Simulation summary

With GGA-PBEsol, we obtain for Ta3Al3C5 in P63/mmc (at 15 GPa) an electronic density of states near the Fermi level (within about 0.4 eV) of 0.236 states/eV per atom.
Calculations on CHfNNb in P4/mmm with MACE-MPA-0 (machine-learned potential) yield a G$_{VRH}$ of 165.9 GPa, a polycrystalline Young's modulus (Hill) of 422.0 GPa, an elastic stiffness coefficient c$_{11}$ of 556.5 GPa, an elastic stiffness coefficient c$_{12}$ of 249.8 GPa, an elastic stiffness coefficient c$_{13}$ of 151.3 GPa and an elastic stiffness coefficient c$_{33}$ of 560.8 GPa.
Calculations on CeMo2CSi2 in P4/mmm (+1.5% biaxial strain in the (110) plane) with GGA-PBEsol (remark: doubtful) yield an electronic density of states near the Fermi level (within about 0.2 eV) of 0.810 states/eV per atom.
With rev-vdW-DF2, we obtain for BN in Fmm2 (-3% uniaxial strain along [010]) a hole effective mass (harmonic mean over directions) of 0.918 m₀, a total energy per atom referenced to zero strain of 1.151 meV/atom and a stress along the uniaxial loading direction (positive for tension) of -1.244 GPa.
With r²SCAN+SOC, we obtain for the indium gallium nitride In$_3$Ga$_2$N$_5$ in R3m (remark: doubtful: the gap is so narrow that the bands may be inverted) an average electron effective mass of 0.04 m₀.
With MACE-MPA-0+D3(BJ) (machine-learned potential), we obtain for Al$_2$GeO$_7$Si in Cm a volume per atom of 11 Å^3/atom.
With PBE+D3, we obtain for CdHgSeTe in Pmm2 (on the lattice of HgZnSeTe) (remark: without LO-TO splitting) a highest phonon wavenumber at q = 0 (without LO–TO splitting) of 210 cm⁻¹.
Calculations on the potassium copper selenide K$_5$CuSe$_3$ in P$\bar{6}$2m with SevenNet-l3i5 (machine-learned potential) yield a frequency of the lowest Γ-point optical mode (negative values denote imaginary frequencies) of 38.06 cm⁻¹.
With SevenNet-l3i5 (machine-learned potential), we obtain for the tungsten niobium chromium nitride WNbCrN$_3$ in R32 a frequency of the lowest Γ-point optical mode (negative values denote imaginary frequencies) of -118.8 cm⁻¹.
With GGA-PBEsol, we obtain for the bismuth antimonide Bi$_3$Sb in Pm a B$_0$ of 40 GPa.
Measurements on unstrained SrTiO3 (Pm-3m) find a volume of 11.91 Å³/atom (diffraction). With GGA-PBE, we obtain for SrTiO3 in Amm2 (-3% uniaxial strain along [001]) a volume per atom of 12 Å^3/atom.
Calculations on TiCoNi2Al2 in Amm2 (+1.6% uniaxial strain along [010]) with LDA yield an electronic density of states near the Fermi level (within about 0.2 eV) of 0.686 states/eV per atom.
With GFN1-xTB (tight binding), we obtain for wurtzite AlAs (+2% biaxial strain in the (0001) plane) a total energy per atom referenced to zero strain of 7.205 meV/atom and an average in-plane stress (tensile positive) of 2.563 GPa.
Calculations on Mg$_3$S$_2$Se$_5$Zn$_4$ in R3m (+3.38% shear strain between [1-100] and [0001]) with GGA-PBE yield a ⟨d$_{NN}$⟩ of 2.466 Å, a shortest Se–neighbor distance in the first coordination shell of 2.478 Å and a longest Se bond length in the first coordination shell of 2.598 Å.
With LDA, we obtain for the Ag-In compound AgIn in P3m1 (+1.6% uniaxial strain along [0001], other dimensions held) an average electron speed at the Fermi level of 9.067 10⁵ m/s.
With GLLB-SC, we obtain for GeSi$_5$ in C2/m (+1% uniaxial strain along [010]) a theoretical bandgap of 0.9 eV.
In the lab, Ni (Fm-3m) shows a volume of 10.94 Å³/atom (293 K, diffraction). With GGA-PBE, we obtain for hcp Ni a volume per atom of 11 Å^3/atom.
With GGA-PBEsol, we obtain for Pb2AlNbO6 in Pmm2 a hole effective mass (harmonic mean over directions) of 0.460 m₀.
With GGA-PBEsol, we obtain for GeO$_3$Sn in Amm2 a volume per atom of 14 Å^3/atom.
Calculations on the strontium hafnium titanium oxide Sr$_2$HfTiO$_6$ in P4/mmm (at 6 GPa) with GGA-PBEsol yield a volume per atom of 12 Å^3/atom.
With LDA, we obtain for TiNbSi2 in Pmmm an enthalpy of formation of -0.5 eV per atom.
With HSE06, we obtain for a sheet of W2S3Se (+2% biaxial strain in its plane) (remark: doubtful) a valence band maximum below the vacuum level of 6.1 eV.
With r²SCAN+D3(BJ), we obtain for SSe$_6$TeW$_4$ in Cm an enthalpy of formation of -0.6 eV per atom.
With GGA-PBE, we obtain for the ruthenium silicide Ru$_2$Si in P6$_3$/mmc (at 3 GPa) an electronic density of states near the Fermi level (within about 0.2 eV) of 1.299 states/eV per atom, a degree of spin polarisation around E$_F$ of -10.02 % and a highest spin moment of any atom of 0.351 μ_B.
Calculations on MgS$_2$Se$_2$Zn$_3$ in Pm (+1.2% shear strain between [001] and [100]) with GGA-PBE yield a ⟨d$_{NN}$⟩ of 2.412 Å, a shortest Mg–neighbor distance in the first coordination shell of 2.444 Å and a longest Mg bond length in the first coordination shell of 2.535 Å.
Calculations on AlCGaO in P3m1 with revPBE yield a B$_0$ of 103 GPa.
With revPBE, we obtain for Ge$_2$Sn in P3m1 a volume per atom of 29 Å^3/atom.
Calculations on the cadmium iron oxide CdFe$_2$O$_4$ in I4$_1$/amd (-2% biaxial strain in the (001) plane) with GGA-PBEsol yield a highest spin moment of any atom of 3.561 μ_B and an average in-plane stress (tensile positive) of -2.179 GPa.
Calculations on GeSi$_3$ in P3m1 with LDA yield a frequency of the lowest Γ-point optical mode (negative values denote imaginary frequencies) of 80.48 cm⁻¹.
Calculations on Se$_2$TaTe$_2$W in P3m1 (+1.5% biaxial strain in the (0001) plane) with LDA (remark: doubtful) yield an electronic density of states near the Fermi level (within about 0.4 eV) of 0.448 states/eV per atom.
With PW91, we obtain for MgZnTe2 in R3m a theoretical bandgap of 1.4 eV.
Calculations on the zirconium ruthenium nitride ZrRuN$_2$ in R$\bar{3}$m (+2% biaxial strain in the (0001) plane) with PET-OMAD-S+D3(BJ) (machine-learned potential) yield a frequency of the lowest Γ-point optical mode (negative values denote imaginary frequencies) of 138.3 cm⁻¹.